1. Be1 Se4 Zn3 (I-42m): r2SCAN+rVV10 cell volume per atom 21 A^3/atom
2. H6 La1 Na1 Ru1 (F-43m): r2SCAN meta-GGA cell volume per atom 11 A^3/atom
3. Co8 Ga1 Mn4 Si3 (R-3m): r2SCAN meta-GGA cell volume per atom 11 A^3/atom
4. Sr3CdO4 (Pm-3m): r2SCAN meta-GGA cell volume per atom 16 A^3/atom
5. C15 ScNi2: r2SCAN meta-GGA cell volume per atom 13 A^3/atom [expt.: volume 13.72 Å³/atom (diffraction)]
6. Au2 La1 (P6/mmm): r2SCAN meta-GGA cell volume per atom 24 A^3/atom
7. Fe3 Os1 Ta4 (Pmmm), spin polarization neglected: r2SCAN meta-GGA cell volume per atom 15 A^3/atom
8. Ga1 Nb1 Zr1 (P63/mmc): r2SCAN meta-GGA cell volume per atom 18 A^3/atom
9. Mg2SnSiP4 (I-4): r2SCAN meta-GGA cell volume per atom 23 A^3/atom
10. Ni6 O7 (P-1): HSE06 hybrid DFT cell volume per atom 9 A^3/atom
11. stannite Ag2CdGeSe4 (I-42m): r2SCAN+rVV10 cell volume per atom 26 A^3/atom
12. K2Sr3I8 (C2/m): r2SCAN+rVV10 cell volume per atom 49 A^3/atom
13. SmNpO4 (R-3m): r2SCAN meta-GGA cell volume per atom 13 A^3/atom
14. Sn1 Te4 Zr1 (P2/m): r2SCAN meta-GGA cell volume per atom 34 A^3/atom
15. Eu1 Si1 Zn1 (P63/mmc): r2SCAN meta-GGA cell volume per atom 22 A^3/atom [expt.: volume 23.02 Å³/atom (diffraction)]
16. Ca2TaMoO6 (P21/m): r2SCAN+U cell volume per atom 12 A^3/atom
17. O3-type NaCrS2: r2SCAN meta-GGA cell volume per atom 18 A^3/atom [expt.: volume 17.67 Å³/atom (4 K, diffraction)]
18. B1 BaSe: r2SCAN+rVV10 cell volume per atom 36 A^3/atom [expt.: volume 35.94 Å³/atom (diffraction)]
19. Ca1 Cr1 F5 (C2/c): r2SCANh cell volume per atom 14 A^3/atom [expt.: volume 14.11 Å³/atom (diffraction)]
20. Sb2O3 (Fd-3m): r2SCAN meta-GGA cell volume per atom 18 A^3/atom [expt.: volume 17.10 Å³/atom (diffraction)]
21. beta-VTeO4 (P21/c): r2SCAN+U cell volume per atom 14 A^3/atom [expt.: volume 13.41 Å³/atom (diffraction)]
22. ordered Mg0.5Hg0.5Se0.5S0.5 (R3m): r2SCAN+rVV10 cell volume per atom 26 A^3/atom
23. B1 Ho4 S3 (Cmmm): r2SCAN meta-GGA cell volume per atom 20 A^3/atom
24. N6 Ta1 Tm5 (C2/m): r2SCAN meta-GGA cell volume per atom 13 A^3/atom